compound; space group; case; measured; method; remark; result
rubidium lead bismuth oxide Rb3Pb3BiO6; R3; -; -; HSE06 with spin-orbit coupling; -; "single-axis share of the spin texture at the conduction band minimum in HSE06 50 %; HSE06 spin splitting at the conduction band minimum 46 meV; HSE06+SOC band gap 2.18 eV; HSE06 share of the spin texture along one axis near the VBM 43 %; spin splitting at the top of the valence band with the HSE06 hybrid functional 3 meV; Rashba spin-orbit coupling parameter at the bottom of the conduction band in HSE06 0.61 eV Å"
BaNb2O6; Pbcn; -; BaNb2O6 (P21/c): volume = 13.86 Å³/atom (diffraction); r²SCAN+rVV10; -; volume 14.4 Å³/atom
magnesium titanium chloride MgTiCl6; R3; -; -; r²SCAN+rVV10; -; net magnetic moment μ 0.00 μB/atom
barium yttrium gold silicide BaYAu2Si2; P-3m1; -; -; r2SCAN meta-GGA; -; calculated band gap Eg 0.00 eV
Cs2PoO3; P21/c; -; -; r2SCAN meta-GGA; -; volume 25.4 Å³/atom
BaAl2P2; P63/mmc; -; -; r²SCAN+rVV10; -; heat of formation -0.81 eV/atom
zirconium carbide Zr3C2; C2/c; -; -; r2SCAN meta-GGA; -; heat of formation -0.88 eV/atom
thallium antimonide Tl3Sb; R-3c; -; -; r2SCAN meta-GGA; -; net magnetic moment μ 0.00 μB/atom
Ta2VSiC; Cmcm; -; -; r²SCAN, from the optical spectrum; -; conduction-electron plasma energy 3.80 eV
Ti2TcH2; I4/mmm; -; -; r2SCAN meta-GGA; -; spin polarization of the current (negative for minority spin) 0.0 %
cesium bismuth fluoride CsBiF4; P21/c; -; -; HSE06 with spin-orbit coupling; -; "HSE06 spin splitting at the conduction band minimum 0.000 meV; HSE06+SOC band gap 5.69 eV; spin splitting at the top of the valence band with the HSE06 hybrid functional 0.000 meV; Rashba spin-orbit coupling parameter at the bottom of the conduction band in HSE06 0.00 eV Å; HSE06 Rashba coefficient αR at the VBM 0.00 eV Å; HSE06 lowest direct band gap minus fundamental band gap, both including spin–orbit coupling 0.04 eV"
magnesium gallium iodide MgGa2I4; C2/m; -; -; r²SCAN, of the electrons alone, at long wavelengths; -; "n_max − n_min 0.310; optical refractive index 2.426"
sodium thorium sulfide NaTh2S6; Pmm2; -; -; r²SCAN+rVV10; -; "signed distance to the hull of all other phases (positive above) 91 meV atom⁻¹; electronic density of states at the Fermi level N(EF) 0.06 per eV per atom"
potassium niobium molybdenum nitride KNbMoN4; I-4; -; -; r2SCAN meta-GGA; -; "density 3.31 g/cm3; cohesive energy 5.26 eV/atom"
sodium copper selenide Na3Cu4Se4; P2/m; -; -; GGA-PBEsol; -; net magnetic moment μ 0.00 μB/atom
La4InAl3; Amm2; -; -; GGA-PBE; -; heat of formation -0.41 eV/atom
α-UNa2O4; -; -; UNa2O4 (Pccn): volume = 14.49 Å³/atom (diffraction); r2SCAN meta-GGA; -; volume 13.8 Å³/atom
potassium platinum germanide K3PtGe4; Pmmn; -; -; r2SCAN meta-GGA; -; net magnetic moment μ 0.00 μB/atom
hafnium nitride HfN; P63/mmc; -; HfN (B1 (NaCl type), Fm-3m): superconducting temperature = 8.8 K (about 0% nonmetal vacancies); isotropic Eliashberg theory in PBEsol; -; Tc (isotropic Migdal–Eliashberg) 0.2 K
ullmannite-type IrSbSe; P213; -; -; r2SCAN meta-GGA; -; "mh* along the heaviest direction 0.45 mₑ; VB1–VB2 splitting at the VBM 0.46 eV; smallest vertical gap to the next band up among states near the conduction band edge 0.00 eV; minimum splitting between the top two valence bands near the VBM 0.13 eV; maximum electron or hole effective mass over all directions 1.14 mₑ"
zincblende BeO; -; temperature: 300; BeO (bromellite, P63mc): thermal conductivity = 370 W/(m K) (in the basal plane); r2SCAN meta-GGA; -; "lattice thermal conductivity along the most conductive direction at 300 K (BTE, r2SCAN) 458.44 W/m-K; isotope-pure κph at T = 300 K, averaged over directions (BTE, r2SCAN) 468.39 W/m-K; Γ_4ph/Γ_total of heat-carrying phonons at 300 K (r2SCAN, BTE) 5 %; phonon MFP at 50% of cumulative κL at 300 K from the Boltzmann transport equation with r2SCAN 113.8 nm; κ_lat along the a axis at 300 K from the phonon Boltzmann equation in r2SCAN 458.44 W/m-K; lattice thermal conductivity along the b axis at 300 K (BTE, r2SCAN) 458.44 W/m-K"
CeLiPO; P4/nmm; -; -; r2SCAN meta-GGA; -; "proportion of κL due to wave-like phonon tunnelling at 300 K (Boltzmann equation, r2SCAN) 3 %; r2SCAN anisotropy ratio (max/min) of the lattice thermal conductivity κL at 300 K 3.8; Γ_4ph/Γ_total of heat-carrying phonons at 300 K (r2SCAN, BTE) 5 %"
SnBrCl; P21/c; -; -; r²SCAN+rVV10; -; volume 27.7 Å³/atom
Ag-Hg-Zn compound Ag2HgZn; P4/mmm; -; -; PBEsol with the coupling to phonons; -; electronic specific heat coefficient γ 3.41 mJ/(mol K²)
vanadium arsenide VAs; P63/mmc; -; -; r²SCAN with spin-orbit coupling; -; "r2SCAN+SOC band gap 0.00 eV; topologically nontrivial band gap (r2SCAN) 0.00 eV"
PdCs2Br4Cl2; I4/mmm; -; -; r²SCAN+rVV10; -; heat of formation -1.30 eV/atom
ThO4C; P-6m2; -; -; r²SCAN+rVV10; -; volume 16.4 Å³/atom
lithium beryllium antimonide LiBeSb; F-43m; -; -; r²SCAN, with polar phonons by Feynman's polaron; -; "electron large-polaron effective mass 0.406 mₑ; m_pol* (large hole polaron) 0.274 mₑ"
LiGa2; P6/mmm; -; -; GGA-PBE; -; "density 4.64 g/cm3; signed distance to the hull of all other phases (positive above) 10 meV atom⁻¹; cohesive energy 2.52 eV/atom; electronic density of states at the Fermi level N(EF) 0.26 per eV per atom"
LiInBr4; I-4; -; -; r²SCAN+rVV10; without LO-TO splitting; highest optical phonon frequency at Γ 325 1/cm
AgNbO3; Pmc21; -; -; r2SCAN meta-GGA; -; heat of formation -2.08 eV/atom
Sc2Sr3O5Te; P4/mmm; -; -; r²SCAN+rVV10; -; "electron effective mass for density of states calculations 0.52 mₑ; electron effective mass in the lightest direction 0.34 mₑ; effective electron mass mn* in the direction of largest mass 0.67 mₑ; vertical energy gap from the conduction band edge to the next band up 0.30 eV; m*_DOS,h 4.03 mₑ; lowest hole effective mass in any crystal direction 0.46 mₑ"